r2SCAN gives hexagonal Sc-Fe-Co compound Sc2Fe3Co [P63/mmc, #194] a formation energy of -0.2 eV/atom.
r2SCAN+U fit to orders, Monte Carlo gives cubic thallium cobalt fluoride (TlCoF6) [Fm-3m, #225] (transition: Néel) a Néel temperature by the fit to orders of 37 K.
r2SCAN gives orthorhombic CsMnSeS [Immm, #71] a density of 3.86 g/cm³, an energy above competing phases of 62 meV/atom and a cohesive energy of 3.48 eV/atom.
r2SCAN+rVV10 gives Rb2La2TiS6 [P-31m] a formation energy of -1.9 eV/atom.
r2SCAN+rVV10 predicts that Sr2ThAs2Te [P-3m1] has a density of 6.01 g/cm³, an energy above competing phases of 25 meV/atom and a cohesive energy of 4.87 eV/atom.
r2SCAN+rVV10 gives tetragonal SnTa2O5Cl2 [I4/mmm, #139] a shear modulus of 40.4 GPa and a Young's modulus of 97.6 GPa.
r2SCAN gives RbC2N3 [R3] (no spin) a volume of 14 Å³/atom. In experiments on RbC2N3 (Pbcm), the volume is 18.06 Å³/atom (diffraction).
r2SCAN gives Ta2WSiC [Cmcm] a density of 14.09 g/cm³, an energy above competing phases of 99 meV/atom, a cohesive energy of 7.68 eV/atom and a states at Fermi level of 0.48 per eV per atom.
PBE gives monoclinic rubidium thallium sulfide (RbTlS) [P21/m, #11] a formation energy of -0.7 eV/atom.
r2SCAN+D4 predicts that 2H-WTe2 [P63/mmc] has a formation energy of -0.1 eV/atom. Experimentally, WTe2 (Pmn21) has a formation enthalpy of -0.131 eV/atom (single crystal, 298.15 K, fluorine combustion calorimetry).
r2SCAN+rVV10 predicts that NaPt2AlO6 [C2] has a volume of 13 Å³/atom.
PBE gives hexagonal iron monogermanide a largest atomic moment of 1.49 μB, a magnetisation of 0.00 T, a size of the spin polarisation at Fermi level of 0.0 % and a lead of parallel spins over the best other order of -13 meV per magnetic atom. In experiments on it, the ordered moment is 1.67 μB (hexagonal, for Fe, 4.2 K). In experiments on FeGe (cubic B20, P213), the saturation moment per atom is 0.5 μB.
PBE gives orthorhombic Ba-Mg-Pd compound BaMgPd [Pnma, #62] a density of 5.31 g/cm³, an energy above competing phases of -1 meV/atom, a cohesive energy of 2.86 eV/atom and a states at Fermi level of 0.43 per eV per atom.
r2SCAN predicts that orthorhombic NaMnO2 (sodium manganese(III) oxide) [Pmmn, #59] (element: Na) has a mean binding energy of the Na of 2.80 eV per atom, a mean voltage for removing all the Na of 2.80 V, a swelling with the Na, against the emptied crystal of 35.1 %, an energy above rivals with all the Na removed of 175 meV per atom and a mean voltage of taking out all its Na of 2.80 V.
HSE06 gives α-gallium oxide hydroxide [Pnma, #62] a theoretical band gap of 5.6 eV. As measured, GaO(OH) (Pnma) has a band gap of 4.9 eV (nanostructure, UV-vis absorption).
derived from r2SCAN and from the RPA on formation and cohesion (on PBE's orbitals) predicts that cubic strontium palladium hydride (SrPdH3) [Pm-3m, #221] has a correction by the RPA to the formation energy of 0.10 eV per atom.